Calculated properties

formula; space group; functional; remark; V/N [Å³/atom]; experiment
CrSnO4; I-4m2; r²SCAN; -; 12.1; -
VIn4; Im-3m; PBEsol; -; 24.6; -
PuPd2; Fd-3m; SevenNet-0 (machine-learned potential); -; 20.9; -
Rb2KRhCl6; P-3m1; HSE06; -; 34.2; -
neptunium dihydride; Fm-3m; PBEsol; not the ground state; 11.3; -
KInTe2; I4/mcm; HSE06; -; 35.4; volume 33.78 Å³/atom (296 K, diffraction)
MnFeAl2; Cmcm; PBEsol; -; 12.0; -
CoCu2Al4; Cm; PBEsol; -; 13.2; -
ScTeSe; Cmcm; MACE-MPA-0 (machine-learned potential); -; 27.2; -
La4PdZn; P4/mcc; PET-OMAD-S (machine-learned potential); -; 28.7; -
Ge2TeSe2S4; C2/m; rev-vdW-DF2; -; 22.7; -
PtCu5; P4/mmm; PBEsol; -; 12.0; -
Y6NiSiGe; P-6; r²SCAN; -; 25.0; -
BaSr2Cu3As3; R32; PET-MAD-S 1.6 (machine-learned potential); -; 23.5; -
3R-indium(II) selenide; -; HSE06+D3; -; 30.1; -
WMoS4; Cm; r²SCAN+D3(BJ); -; 17.9; -